We ran r2SCAN+rVV10 on Y3Nb5S13 in C2/m (no spin) and found that its mean atomic volume is 19 Å³/atom.

When FeCrGe in Pmmn is calculated with r²SCAN, the mean atomic volume is 13 Å³/atom.

We ran r2SCAN+U on HfMnLaO₅ in P1 and found that its mean atomic volume is 13 Å³/atom.

When GeMoO₅ in P-1 (no spin) is calculated with r2SCAN+rVV10, the mean atomic volume is 11 Å³/atom.

When VTiLaO₆ in P-1 is calculated with r2SCAN+rVV10, the mean atomic volume is 13 Å³/atom.

We ran r2SCAN+U on Ni₃GeO₅ in P2₁/c and found that its mean atomic volume is 10 Å³/atom.

We ran PBEsol on Pd₂Mg₂H in Cmce and found that its mean atomic volume is 13 Å³/atom.

When CuYTeS in P3m1 is calculated with r2SCAN+rVV10, the mean atomic volume is 24 Å³/atom.

We ran r²SCAN on RhFe₃Y₂Ge₄ in Ibam and found that its mean atomic volume is 17 Å³/atom.

When GaAg₃SiO₅ in P-1 is calculated with r²SCAN, the mean atomic volume is 13 Å³/atom.

When Cu₂GeO₄ in I4₁/a is calculated with HSE06+D3, the mean atomic volume is 11 Å³/atom.

We ran PBEsol on Mn₁₂Ti₁₂N₅ in F-43m and found that its mean atomic volume is 12 Å³/atom.

When VMg₈O₉ in I4/mmm is calculated with r²SCAN, the mean atomic volume is 9 Å³/atom.

We ran r²SCAN on TiLaGe₃ in P6₃/mmc and found that its mean atomic volume is 20 Å³/atom.

We ran r2SCAN+U on TiAl₂InO₆ in R-3 and found that its mean atomic volume is 12 Å³/atom.

We ran r²SCAN on Nb₃Cr₂N₆ in P6₃/mcm and found that its mean atomic volume is 10 Å³/atom.

When Mn2Rh2S5 in Pbcn is calculated with r2SCAN+rVV10, the mean atomic volume is 18 Å³/atom.

We ran r²SCAN on BeZnMgO₃ in Cmc2₁ and found that its mean atomic volume is 9 Å³/atom.

We ran r2SCAN+U+rVV10 on VBi₂O₄ in P2/m and found that its mean atomic volume is 15 Å³/atom.

We ran r²SCAN on Rh₄Co₃FeSi₄ in Pm and found that its mean atomic volume is 12 Å³/atom.

We ran r²SCAN on CoSrO₂ in Pca2₁ and found that its mean atomic volume is 15 Å³/atom.

We ran r²SCAN on yttrium nitride (YN) in P6₃/mmc and found that its mean atomic volume is 15 Å³/atom. Experiment gives YN (Fm-3m) a volume of 14.50 Å³/atom (diffraction).

When LiCoAsO4 in Pnma is calculated with r2SCAN+U, the mean atomic volume is 11 Å³/atom.

We ran r²SCAN on W₅SrGe₃ in P-1 and found that its mean atomic volume is 19 Å³/atom.